Crystal & Symmetry & Case & experiment & Method & Remark & Cell volume per atom [A^3/atom] \\
\hline
BaCu2Si & Pmmn & - & - & r2SCAN+rVV10 & - & 20.8 \\
Ir1 Mg1 Ru1 Ta1 & F$\bar{4}$3m, no. 216 & - & - & DFT (PBEsol) & - & 14.9 \\
N2 O1 Sc1 Ta1 & Fmm2, no. 42 & - & - & MACE-MPA-0 (machine-learned potential) & - & 12.7 \\
Ag2 Mg1 S4 Sn1 & I$\bar{4}$, no. 82 & - & - & DFT (PBEsol) & - & 23.2 \\
Cu2 Mg1 O2 Se2 Sr2 & I4/mmm, no. 139 & - & - & r2SCAN meta-GGA & - & 16.8 \\
Hg1 Mg5 O6 & C2/m, no. 12 & - & - & r2SCAN meta-GGA & - & 10.3 \\
Ca2 O4 Sn1 & Pbam, no. 55 & +1.5% biaxial strain in the (001) plane & unstrained Ca2 O4 Sn1 (Pbam): volume = 13.02 Å³/atom (diffraction) & DFT (PBEsol) & - & 13.2 \\
Li1 P1 Sr1 & P$\bar{6}$m2, no. 187 & +2.4% biaxial strain in the (11-20) plane & - & r2SCAN meta-GGA & - & 23.4 \\
ordered In$_{0.25}$Ga$_{0.5}$Al$_{0.25}$Sb & I$\bar{4}$, no. 82 & +1% uniaxial strain along [110] & - & PET-MAD-S 1.6 (machine-learned potential) & - & 30.6 \\
CuC2N3 & Cmcm & +2% biaxial strain in the (010) plane & - & rVV10 & doubtful: it relaxed to a cell whose proportions differ from the given one's by over 8% & 13.6 \\
WRuAg2 & Ama2 & - & - & r2SCAN+D3(BJ)-ATM & - & 16.1 \\
Al3 V2 & C2/m, no. 12 & +2% uniaxial strain along [001] & - & HSE06 hybrid DFT & - & 14.4 \\
Cl & P21/c & at 3 GPa & Cl (Cmce) at ambient pressure: volume = 29.12 Å³/atom (160 K, diffraction) & r2SCAN+D3(BJ) & - & 22.7 \\
Rb2KAu3Bi2 & R-3m & at 2 GPa & - & r2SCAN meta-GGA & - & 31.0 \\
Ag3 Ca1 Ga2 & Cmmm, no. 65 & - & - & r2SCAN+SOC & - & 19.5 \\
Se6 Ti2 Zr1 & R$\bar{3}$, no. 148 & +3% biaxial strain in the (0001) plane & - & r2SCAN+D3(BJ) & - & 24.1 \\
Ta$_{2}$AlC MAX phase & P6$_{3}$/mmc, no. 194 & - & - & HSE03 & - & 14.3 \\
Al1 As1 Ge1 Se1 & P3m1, no. 156 & - & - & r2SCAN+D3(BJ) & - & 24.5 \\
Mg6ZnO7 & I4/mmm & - & - & PET-OMAD-S (machine-learned potential) & - & 9.4 \\
r-BN & R3m, no. 160 & +1% uniaxial strain along [11-20] & unstrained BN (F-43m): volume = 5.91 Å³/atom (diffraction) & rev-vdW-DF2 & - & 9.0 \\
Cu1 Hf4 N2 S1 & P$\bar{6}$m2, no. 187 & - & - & r2SCAN meta-GGA & - & 14.6 \\
Al1 As2 Ga2 N1 & I$\bar{4}$m2, no. 119 & at 10 GPa & - & r2SCAN meta-GGA & - & 16.9 \\
VNbO5 & P4/nmm & - & - & BEEF-vdW & - & 15.1 \\
Se2 Sn1 Zn1 & P6$_{3}$mc, no. 186 & - & - & rVV10 & - & 27.8 \\